Calculated properties

Calculations on Ni6PtFe (space group No. 225) (+2% biaxial strain in the (111) plane) with EAM (force field) yield a volume of 11.4 Å³/atom. Calculations on Zr2NO (space group No. 166) with SevenNet-l3i5 (machine-learned potential) yield a volume of 12.3 Å³/atom. With LAK, we obtain for NiYC2 (space group No. 38) (-3% biaxial strain in the (001) plane) a volume of 12.0 Å³/atom. Calculations on MnFePtPd (space group P4mm) with MACE-MPA-0 (machine-learned potential) (remark: not the ground state) yield a volume of 14.6 Å³/atom. Calculations on C15 HfV2 (space group Fd-3m) with GGA-PBEsol yield a volume of 15.7 Å³/atom. Measurements on it find a volume of 16.87 Å³/atom (diffraction). Calculations on Zr2PbSnO6 (space group No. 25) with GGA-PBE yield a volume of 14.9 Å³/atom. Calculations on rocksalt PbTe (+2.4% uniaxial strain along [001]) with GGA-PBEsol yield a volume of 34.1 Å³/atom. Experimentally, unstrained PbTe (Fm-3m) has a volume of 33.90 Å³/atom (diffraction). Calculations on PbGe2SnTe5 (space group P3m1) (at 0.5 GPa) with rev-vdW-DF2 yield a volume of 29.7 Å³/atom. With PET-OMAD-S (machine-learned potential), we obtain for CuAu-ordered GaAs0.5P0.5 (space group No. 115) a volume of 21.4 Å³/atom. Calculations on ordered Mg0.25Cd0.5Zn0.25S (space group No. 156) with GGA-PBEsol yield a volume of 22.8 Å³/atom. Calculations on ordered Zr0.5Ti0.5VO4 (space group No. 44) with LDA yield a volume of 10.3 Å³/atom. Calculations on PbSiCSn (space group No. 156) with GGA-PBE yield a volume of 22.7 Å³/atom. With MEAM (force field), we obtain for L10 PtFe (space group P4/mmm) (-4.5% biaxial strain in the (110) plane) (remark: not the ground state) a volume of 12.9 Å³/atom. As measured, unstrained PtFe (P4/mmm) has a volume of 13.70 Å³/atom (diffraction). Calculations on Cu7TlO4 (space group No. 10) with r²SCAN yield a volume of 14.5 Å³/atom. With r²SCAN, we obtain for InCdScO4 (space group No. 160) (at 2.5 GPa) a volume of 13.5 Å³/atom. Calculations on BaCa2Ti3O9 (space group Cmmm) with GGA-PBE yield a volume of 12.2 Å³/atom. With LAK, we obtain for CdSe (space group No. 194) a volume of 24.7 Å³/atom. Measurements on CdSe (P63mc) find a volume of 28.05 Å³/atom (diffraction). Calculations on NaCl-type LaAs (at 2 GPa) with GGA-PBE yield a volume of 28.9 Å³/atom. Experimentally, LaAs (Fm-3m) at ambient pressure has a volume of 28.72 Å³/atom (diffraction). With EAM (force field), we obtain for PtNiCo2 (space group No. 139) a volume of 11.7 Å³/atom. Calculations on SnAuNi2 (space group No. 123) with GGA-PBE yield a volume of 15.0 Å³/atom. With PBE+D3(BJ), we obtain for ilmenite-type SnCaO3 (at 6 GPa) a volume of 13.1 Å³/atom. Experiment gives SnCaO3 (R-3) at ambient pressure a volume of 13.29 Å³/atom (diffraction). Calculations on zincblende GaAs (space group No. 216) (-1% biaxial strain in the (110) plane) with GFN1-xTB (tight binding) yield a volume of 23.8 Å³/atom. As measured, unstrained GaAs (F-43m) has a volume of 22.59 Å³/atom (diffraction). With GGA-PBEsol, we obtain for fluorite-type CoSi2 (space group Fm-3m) (-1% biaxial strain in the (001) plane) a volume of 12.5 Å³/atom. Measurements on unstrained CoSi2 (Fm-3m) find a volume of 12.87 Å³/atom (diffraction). Calculations on MgSiO3 (space group No. 12) (+1.5% biaxial strain in the (100) plane) with MACE-MPA-0 (machine-learned potential) yield a volume of 10.5 Å³/atom. Experiment gives unstrained MgSiO3 (Pbca) a volume of 10.42 Å³/atom (diffraction).